Simulation summary

When SnO on BiOBr is calculated with r²SCAN+rVV10 with HSE06 band edges, the conduction band offset of SnO with respect to BiOBr is 2.71 eV.
When CrSi2 [I4/mmm] is calculated with DFT-r2SCAN, the bulk modulus is 215 GPa. Experimentally, CrSi2 (P6222) has a bulk modulus of 172 GPa (single crystal).